Computed values

Calculations on YO(OH) (space group P21/m) with r2SCAN+rVV10 yield a formation energy of -2.92 eV per atom.

With r2SCAN+rVV10, we obtain for Ag2NaS4Ta (space group Fmm2) a formation energy of -0.80 eV per atom.

With r2SCAN meta-GGA, we obtain for strontium thiocyanate (space group C2/c) a formation energy of -0.56 eV per atom.

With r2SCAN meta-GGA, we obtain for RbNbO(SO4)2 (space group Pnma) a formation energy of -1.97 eV per atom.

Calculations on Al2O2Te (space group Cmmm) with r2SCAN meta-GGA yield a formation energy of -1.88 eV per atom.

Calculations on Cl4MgO2Tl2 (space group C2/m) with r2SCAN+rVV10 yield a formation energy of -1.37 eV per atom.

Calculations on CoSnTh (space group Pnma) with r2SCAN meta-GGA yield a formation energy of -0.40 eV per atom.

Calculations on Ni6InTe2 (space group Cmcm) with r2SCAN+rVV10 yield a formation energy of -0.11 eV per atom.

When As2Se3 (P21/c) is measured, the formation enthalpy is -86.11 kJ/mol (powder, 298.15 K, fluorine combustion calorimetry). Calculations on arsenic triselenide (space group Fd-3m) with r2SCAN+rVV10 yield a formation energy of 0.01 eV per atom.

In the lab, BaCrO4 (Pnma) shows a formation enthalpy of -1446 kJ/mol. With r2SCAN+rVV10, we obtain for barium chromate (space group I-42m) a formation energy of -2.57 eV per atom.

With DFT (PBEsol), we obtain for Ir3SiY2 (space group P6_3/mmc) a formation energy of -0.96 eV per atom.

With r2SCAN meta-GGA, we obtain for La6Sc3Ni6H (space group R-3) (no spin) a formation energy of -0.30 eV per atom.

With r2SCAN+rVV10, we obtain for NaLi2Sb (space group Fm-3m) a formation energy of -0.69 eV per atom.

Calculations on IrLi (space group P-6m2) with DFT (PBE) yield a formation energy of -0.24 eV per atom.

With r2SCAN+rVV10, we obtain for CsH6Li2N3 (space group Cmcm) a formation energy of -0.56 eV per atom.

In experiments on MgZn (phase not stated), the formation enthalpy is -17.6 kJ/mol. With r2SCAN meta-GGA, we obtain for MgZn (space group Fd-3m) (no spin) a formation energy of 0.04 eV per atom.